| Formula | Space group | System | Method | Remark | Result | measured |
|---|---|---|---|---|---|---|
| Ta9W12SnBi | P4/nmm | - | r2SCAN | - | formation enthalpy -0.07 eV/atom | - |
| Na6SrBr8 (sodium strontium bromide) | No. 225 | point defect Rb(Sr) | r2SCAN+rVV10, against HSE06's band edges | - | energy separation between the deepest defect level and the nearest band edge 1.46 eV; acceptor ionization energy ΔE_A from the valence band edge 1.46 eV; classical carrier capture barrier ΔE_b 0.95 eV; acceptor-related emission peak energy 2.45 eV | - |
| In10Ga4Se21 (indium gallium selenide) | No. 159 | - | HSE06 | - | calculated band gap E_g 1.34 eV | - |
| Sc3HfCu8 | P4/mmm | (101) surface | r2SCAN | - | specific surface energy 1.73 J m-2 | - |
| Sr10O(AsO4)6 | No. 174 | - | HSE06 | - | calculated smallest valence-to-conduction band separation at the same k-point 3.48 eV; calculated E_g (with SOC) 3.48 eV | - |
| Na2Gd2HfSi3O12 | No. 73 | - | r2SCAN | the magnetic order is undecided | maximum on-site magnetic moment 6.89 μ_B; spontaneous magnetization 0.00 T; min(E_non-FM) − E_FM -2 meV per magnetic atom | - |
| BaLa2Te4 (barium lanthanum telluride) | No. 122 | (211) facet | r2SCAN+rVV10 | - | specific surface energy 0.66 J m-2 | - |
| CoIrGa2 | Fm-3m | no spin | r2SCAN | - | theoretical density 12.63 g/cm³; cohesive energy 4.67 eV/atom; DOS(E_F) 0.54 per eV per atom | - |
| Sc3GeSi4 | No. 38 | - | r2SCAN | - | shear modulus 69 GPa; Young's modulus of elasticity 167 GPa | - |
| Co2Ni3P3 (cobalt nickel phosphide) | No. 139 | - | r2SCAN | - | shear modulus 66 GPa; Young's modulus of elasticity 178 GPa | - |
| CsGaSe2 (cesium gallium selenide) | No. 15 | - | HSE06 | - | calculated band gap E_g 3.51 eV | - |
| KAg3O4 (potassium silver oxide) | No. 223 | - | r2SCAN | the crystal is unstable | energy required to liberate one O2 molecule 0.03 eV per molecule | - |
| Ge7SbO15F (1-11) | No. 1 | - | r2SCAN | - | specific surface energy 0.62 J m-2 | - |
| Fe3Co5 intermetallic | No. 65 | - | r2SCAN | - | atomic volume 11.3 Å^3/atom | - |
| Tm3TaPt12 intermetallic | No. 123 | - | r2SCAN | - | formation enthalpy -1.09 eV/atom | - |
| NaSnP (sodium tin phosphide) | No. 160 | - | r2SCAN+rVV10 | - | calculated band gap E_g 0.76 eV | NaSnP (P63mc): optical gap = 0.95 eV (from a Tauc plot for an indirect gap, at an unstated temperature, by diffuse reflectance) |
| niobium iron antimonide | No. 62 | - | r2SCAN | - | E_form of the lowest-energy stoichiometric antisite pair 1.16 eV | - |
| rocksalt chromium nitride | No. 225 | - | r2SCAN+rVV10 | - | formation enthalpy -0.93 eV/atom | formation enthalpy = -123.1 kJ/mol (298 K) |
| BaTa16Re6As4 (barium tantalum rhenium arsenide) | No. 123 | - | r2SCAN+rVV10 | - | formation enthalpy -0.48 eV/atom | - |
| La2BiS (lanthanum bismuth sulfide) | No. 166 | (10-14) facet | r2SCAN+rVV10 | - | specific surface energy 0.67 J m-2 | - |
| CuGaSi2O6 | No. 15 | - | the study of doping limits (r2SCAN, against HSE06's band edges) | - | E_CBM − E_pin for n-type doping 3.16 eV | - |
| TlLaO3 (thallium lanthanum oxide) | No. 185 | (11-20) facet | r2SCAN | - | specific surface energy 0.67 J m-2 | - |
| MgZnSiO4 | No. 62 | - | r2SCAN | - | formation enthalpy -2.64 eV/atom | - |
| 2H-tungsten sulfoselenide | - | - | r2SCAN | - | calculated band gap E_g 1.27 eV | WSeS (P3m1): optical gap = 1.9 eV (film, 1 layer, 0 K, photoluminescence) |